DFT results

crystal  symmetry  measured  method  average volume per atom [Å³/atom]
Cd4Rb4O2SeS3  P1, No. 1  -  r²SCAN  25.9
Ni3PdMn  C2, No. 5  -  GGA-PBEsol  11.8
SrS6  C2/c, No. 15  -  OFR2  25.1
KCuO2 (potassium cuprate(III))  Cmcm, No. 63  volume = 17.39 Å³/atom (diffraction)  PET-MAD-S 1.6 (machine-learned potential)  17.4
InGaPSb  P3m1  -  PET-MAD-S 1.6 (machine-learned potential)  27.4
Al2ZnW  I-4m2, No. 119  -  PET-MAD-S 1.6 (machine-learned potential)  14.6
InGeTe3  P-31m, No. 162  -  PET-OMat-S+D3(BJ) (machine-learned potential)  31.2
ordered InTe0.5Se0.5  P63mc, No. 186  -  r2SCAN+D3(BJ)  32.8
SnZnAgNaS4  I-4, No. 82  -  MACE-MPA-0+D3(BJ) (machine-learned potential)  23.5
MgCdZn4S2Se4  P1  -  r²SCAN  23.1
Al4RhNiIr  Amm2, No. 38  -  GGA-PBEsol  14.2
BiScS3  P21/m, No. 11  -  r²SCAN  26.0